1. monoclinic Bi2Sb4SeTe8 [C2/m]: PBEsol+D3(BJ) (remark: doubtful: the gap is so narrow that the bands may be crossed or inverted) theoretical E_g 0.09 eV
2. hexagonal Sc3RuGa2Al3 [P-62m], (10-10) facet, 17.2 Å film: HSEsol theoretical E_g 0.00 eV
3. monoclinic WIrRh [P2_1/m], (010) facet, 6.5 Å film: r2SCAN+SOC theoretical E_g 0.00 eV
4. rhombohedral BiSbSe2Te [R3m], freestanding sheet, 1 layer: r2SCAN+D4 theoretical E_g 1.14 eV [experiment: bulk BiSbSe2Te (alloy, R-3m): band gap 0.26 eV (5 K, onset of infrared transmittance)]
5. monoclinic Mn2Ag2AlS6 [C2/m], (010) facet, 15.2 Å film: DFT-HSE06 theoretical E_g 0.00 eV
6. monoclinic Tb2Fe2CSi2 [C2/m]: HISS theoretical E_g 0.00 eV
7. orthorhombic MgLa3Al [Cmcm], (001) facet, 5.4 Å film: BLYP theoretical E_g 0.00 eV
8. NiAgSe3, (010) slab, about 12 Å thick (on the ordered crystal's own axes): DFT-HSE06 theoretical E_g 0.00 eV